Calculated properties

crystal & symmetry & case & method & B$_{0}$ [GPa] & experiment \\
\hline
NbNiGa & Cmcm & - & r2SCAN & 191 & - \\
Y$_{3}$Fe$_{4}$Ni$_{2}$Ge$_{3}$Si$_{3}$ & Imm2 & - & r2SCAN & 118 & - \\
Hf$_{2}$CoCu & Fm$\bar{3}$m & - & PBE & 142 & - \\
dipotassium hexafluororhenate (K$_{2}$ReF$_{6}$) & P$\bar{3}$m1 & - & r2SCAN+rVV10 & 39 & - \\
Ni3Zn2Al & P4/mmm & - & PBE & 150 & - \\
EuTiN$_{2}$ & Pmmn & - & r2SCAN & 126 & - \\
GdMn$_{2}$GeSi & I4mm & - & r2SCAN & 89 & - \\
GdCoSi2 & Cmcm & - & r2SCAN & 128 & - \\
SrZrBi & I4/mmm & non-spin-polarized & r2SCAN & 44 & - \\
ThScSi & P4/nmm & - & r2SCAN & 84 & - \\
bismuth(III) telluride (Bi$_{2}$Te$_{3}$) & P$\bar{3}$m1 & - & r2SCAN+rVV10 & 28 & Bi2Te3 (alpha, rhombohedral tetradymite, R-3m): bulk modulus = 32.5 GPa \\
Ta$_{3}$B$_{8}$ & C2/m & - & r2SCAN & 278 & - \\
tricalcium tungstate (Ca$_{3}$WO$_{6}$) & P2$_{1}$/c & - & r2SCAN & 132 & - \\
RbPaS$_{3}$ & Pm$\bar{3}$m & - & r2SCAN+rVV10 & 69 & - \\
PdCu$_{3}$Au$_{2}$ & P4/nmm & - & r2SCAN & 165 & - \\
Dy2ReOsB4 & Pmn21 & - & PBE & 207 & - \\
WTc$_{2}$C$_{3}$ & P$\bar{6}$2m & - & r2SCAN & 395 & - \\
KAg$_{2}$AcTe$_{4}$ & I4mm & - & r2SCAN+rVV10 & 33 & - \\
CsLaHf$_{2}$S$_{6}$ & P$\bar{3}$1m & - & r2SCAN & 23 & - \\
AgBi2O2Cl3 & I4/mmm & - & r2SCAN+rVV10 & 58 & - \\
lithium metaborate (LiBO$_{2}$) & C222 & - & r2SCAN & 186 & - \\
Cs$_{2}$Al$_{5}$F$_{17}$ & Cmmm & - & r2SCAN+rVV10 & 83 & - \\
Na$_{2}$CdSnS$_{4}$ & I$\bar{4}$ & - & r2SCAN & 30 & - \\
RbBiIn2O6 & R-3 & - & r2SCAN & 49 & - \\
Pa2CoP2 & P63/mmc & - & r2SCAN & 160 & - \\
Li3Zr4As5 & P-3m1 & - & r2SCAN & 97 & - \\
Sr$_{3}$Cu$_{2}$Sc$_{2}$O$_{5}$S$_{2}$ & I4/mmm & - & r2SCAN+rVV10 & 104 & - \\
nickel(II) orthosilicate spinel & - & - & r2SCAN & 226 & bulk modulus = 211 GPa (spinel, isothermal) \\
FeBe3 & I4/mmm & - & r2SCAN & 131 & - \\
CsMgPdF$_{5}$ & Cmcm & - & r2SCAN+rVV10 & 78 & - \\
Yb$_{2}$Ga & Pnma & - & r2SCAN & 38 & - \\
Be$_{3}$B$_{2}$O$_{6}$ & Cm & - & r2SCAN & 206 & - \\